When ZrTi₂W (P4/mmm) is calculated with HSE06 hybrid DFT (remark: doubtful: it includes the strain energy of another functional's geometry), the ΔH_f is 0.1 eV atom⁻¹.

We ran HISS on Fr₂Na₃I₂Cl₃ (Cm) and found that its mixing enthalpy with respect to C2/m Fr₂Na₃I₅ and C2/m Fr₂Na₃Cl₅ is 14.65 meV per atom.

When Mg2LaSi2 (P4/mmm) is calculated with GGA-PBEsol, the resistivity ρ at 300 K is 19 μΩ·cm.

We ran GGA-PBEsol on CaMg₅Se₆ (C2/m) (at a pressure of 2 GPa) and found that its static ε_r is 16.

We ran HSE06 hybrid DFT on InP (P6₃/mmc) (at a pressure of 2 GPa) and found that its softest optical mode frequency at q = 0 (negative if unstable) is 72.33 1/cm.

Experimentally, ZnS (F-43m) has a thermal conductivity of 27 W/(m K) (m-ZnS grade). Experimentally, ZnS (sphalerite, F-43m) has a thermal conductivity of 26.6 W/(m K). Experimentally, ZnS (wurtzite, P63mc) has a thermal conductivity of 27 W/(m K) (in the basal plane). When 4H-ZnS is calculated with PET-OMat-S (machine-learned potential), the direction-averaged lattice contribution to the thermal conductivity at 300 K is 26.94 W/(m K), the κ_lat ⊥ c at 300 K is 28.02 W/(m K), the κ_L,c(300 K) is 24.80 W/(m K) and the isotopically pure lattice thermal conductivity κ_pure at 300 K, averaged over x, y and z is 29.18 W/(m K).

We ran r²SCAN+SOC on Ag₄SrP₂ (R3̄m) and found that its computed bandgap is 0.0 eV.

When ZrMoN (P4/nmm) (at a pressure of 12 GPa) is calculated with GGA-PBEsol, the density of electronic states g(E) within roughly 0.2 eV on either side of the Fermi level is 0.407 states/eV per atom.

When CaLa2SnC (P4/mmm) is calculated with GGA-PBEsol, the cell volume per atom is 26 Å3/atom.

When CGeSi6 (Amm2) is calculated with GGA-PBEsol, the cell volume per atom is 18 Å3/atom.

When Li2CuSn (F-43m) is calculated with WC, the density of electronic states g(E) within roughly 0.2 eV on either side of the Fermi level is 0.255 states/eV per atom and the average band velocity magnitude at E_F is 10.02 10⁵ m/s.

When MgSc₂Hf (P4/mmm) is calculated with HSE06 hybrid DFT, the computed bandgap is 0.0 eV.

When MgSiO3 (enstatite, Pbca) at ambient pressure is measured, the band gap is 8.8 eV (300 K, normal-incidence specular reflectance). We ran DD-RSH-CAM on MgSiO₃ (R32) (at a pressure of 2 GPa) and found that its computed lowest direct bandgap is 9.524 eV.

We ran PET-MAD-S 1.6 (machine-learned potential) on AgCuHgSiS₄ (I4̄) and found that its shear modulus (VRH average) is 21.23 GPa, its Hill-averaged Young's modulus is 57.57 GPa, its C11 is 87.02 GPa, its C12 is 60.68 GPa, its C13 is 57.00 GPa and its C33 is 78.47 GPa.

We ran MACE-MPA-0 (machine-learned potential) on Ti₂PdAg (Fm3̄m) (remark: without LO-TO splitting) and found that its ω_max(Γ) is 191 1/cm.

When PbGe (Pmma) is calculated with r²SCAN+SOC, the computed bandgap is 0.0 eV.

We ran rVV10 on DySBr (Pmmn) and found that its ΔH_f is -2.2 eV atom⁻¹.

We ran r²SCAN+SOC on Ir₃Au (R3̄m) (under biaxial strain of +1% in the (0001) plane) and found that its density of electronic states g(E) within roughly 0.2 eV on either side of the Fermi level is 0.906 states/eV per atom and its average band velocity magnitude at E_F is 4.829 10⁵ m/s.

We ran r2SCAN meta-GGA on Sc₂RuIn (P4/mmm) (at a pressure of 6 GPa) and found that its softest optical mode frequency at q = 0 (negative if unstable) is 122.7 1/cm.

We ran GGA-PBEsol on Ta₃Mg (P4/mmm) (using the Ta₃In cell parameters) and found that its softest optical mode frequency at q = 0 (negative if unstable) is 101.2 1/cm.

We ran HSE06+D3(BJ) on HfSn₃SSe₇ (P3m1) (+2.4% biaxial strain in (0001), no Poisson relaxation) and found that its computed bandgap is 1.1 eV.

When SrMoF₆ (I4/m) is calculated with GGA-PBEsol, the cell volume per atom is 21 Å3/atom.

When Sr3TiAl2O9 (P-3m1) is calculated with GGA-PBEsol, the computed bandgap is 0.0 eV.

When KTaO₃ (Pm3̄m) ([111] axis strained uniaxially by +1%) is calculated with GGA-PBEsol, the E(ε) − E(0) is 1.005 meV per atom and the axial stress under uniaxial loading (tensile positive) is 2.548 GPa.

When Ba2CuAgGe6 (Amm2) is calculated with vdW-DF-cx (remark: doubtful: it includes the strain energy of another functional's geometry), the ΔH_f is -0.4 eV atom⁻¹.

In the lab, CH2ClF (P21) at ambient pressure shows a volume of 13.39 Å³/atom (30 K, diffraction). When CH2ClF (P21) (at 4 GPa) is calculated with PBEsol+D3, the cell volume per atom is 10 Å3/atom.

We ran OFR2 on WV₃N₄ (Cmm2) and found that its density of electronic states g(E) within roughly 0.2 eV on either side of the Fermi level is 0.336 states/eV per atom.

We ran DFT-LDA on RhAl₃ (Pm3̄n) and found that its ΔH_f is -0.6 eV atom⁻¹.

When SrMg₂InAl (I4mm) is calculated with GGA-PBEsol, the C33 is 64.18 GPa, the C44 is 29.66 GPa, the unscreened plasma energy averaged over polarisation directions is 4.804 eV, the intraband plasma frequency ω_p (E ∥ ab) is 4.800 eV, the free-carrier plasma energy in the c direction is 4.814 eV and the ρ_0λ averaged over transport directions is 14.55 10⁻¹⁶ Ω m².

We ran DFT-LDA on WRh (P4/nmm) and found that its density of electronic states g(E) within roughly 0.2 eV on either side of the Fermi level is 0.843 states/eV per atom, its shear modulus (VRH average) is 116.9 GPa, its Hill-averaged Young's modulus is 313.6 GPa, its C11 is 437.4 GPa, its C12 is 312.6 GPa and its C13 is 267.3 GPa.

We ran r2SCAN meta-GGA on In₄S₂Te₃Se (P1) (under biaxial strain of -1% in the (010) plane) and found that its softest optical mode frequency at q = 0 (negative if unstable) is 34.08 1/cm.

When SnZn3Se2Te2 (R3m) is calculated with r²SCAN+rVV10, the cell volume per atom is 28 Å3/atom.